First-principles data

* KCuHgI4 [No. 16]: DFT (PBE) mean atomic volume 48.0 Å³/atom
* GdYN2 [P4/mmm]: DFT (PBEsol) mean atomic volume 14.6 Å³/atom
* CuGaW2O8 [P2], +3% biaxial strain in the (001) plane: r2SCAN meta-GGA mean atomic volume 11.1 Å³/atom
* NaFeF3 [No. 63]: MACE-MPA-0 (machine-learned potential) mean atomic volume 12.8 Å³/atom [lab value: volume 11.95 Å³/atom (300 K, diffraction)]